Simulation summary

compound & symmetry & method & bulk modulus [GPa] & observed \\
\hline
Ba2ZnAs2 & Ibam & r²SCAN & 41 & - \\
NiAl2O4 & Imma & r2SCAN+U+rVV10 & 230 & - \\
Ca$_4$Fe$_3$CrO$_{10}$ & P2$_1$/c & r2SCAN+U & 141 & - \\
FeIn$_3$ & P4$_2$/mnm & LDA & 97 & - \\
BiSbTe$_3$ & P2/m & r2SCAN+rVV10 & 30 & - \\
Ce2Co3Ru & R-3m & r²SCAN & 122 & - \\
Ca$_7$ZnZr$_{12}$O$_{32}$ & Cm & r²SCAN & 106 & - \\
Cd$_2$GeTe$_4$ & I-4 & r²SCAN & 28 & - \\
La2Sn2O7 & P-1 & r²SCAN & 107 & La2Sn2O7 (Fd-3m): bulk modulus 188.9 GPa (powder, ultrasonic resonance) \\
Li2CdSnS4 & Pmn21 & r2SCAN+rVV10 & 42 & - \\
LaCo$_2$Ga$_5$ & Immm & r²SCAN & 94 & - \\
Cs$_8$In$_2$O$_7$ & P2$_1$/c & r²SCAN & 31 & - \\